First-principles data

At the DFT (r2SCAN) level, Y3Sc (P-6m2) shows a volume of 31.5 Å3/atom.

At the DFT (r2SCAN) level, orthorhombic intermetallic Ba5Mg (Cmmm, No. 65) shows a volume of 55.6 Å3/atom.

According to r²SCAN+rVV10, rhombohedral Ba4P2I (R-3m, No. 166) has a volume of 44.5 Å3/atom.

According to r²SCAN+rVV10, C14H28CdN2O12S2 (P-1) has a volume of 9.3 Å3/atom.

According to DFT (r2SCAN), monoclinic intermetallic La3RhPt (P21/m, No. 11) has a volume of 29.4 Å3/atom.

According to DFT (r2SCAN), rhombohedral intermetallic Mg12In6Ga (R-3, No. 148) has a volume of 22.9 Å3/atom.

At the r²SCAN+U level, monoclinic Mo2O2(PO4)(P2O7) (P21/c, No. 14) shows a volume of 15.7 Å3/atom.

According to DFT (r2SCAN), monoclinic intermetallic Hf2CuBi (P21/m, No. 11) has a volume of 20.7 Å3/atom.

At the DFT (r2SCAN) level, orthorhombic intermetallic CrNiRhIr (Pmm2, No. 25) shows a volume of 12.9 Å3/atom.

Measurements on SrAu (P21/m) find a volume of 29.10 Å³/atom (diffraction). According to DFT (r2SCAN), orthorhombic intermetallic SrAu (Pnma, No. 62) has a volume of 29.4 Å3/atom.

According to DFT (r2SCAN), cubic intermetallic V3Ru (Fm-3m, No. 225) has a volume of 13.1 Å3/atom.

At the r²SCAN+rVV10 level, monoclinic Na2MgHfTe4 (sodium magnesium hafnium telluride) (P2/m, No. 10) shows a volume of 28.4 Å3/atom.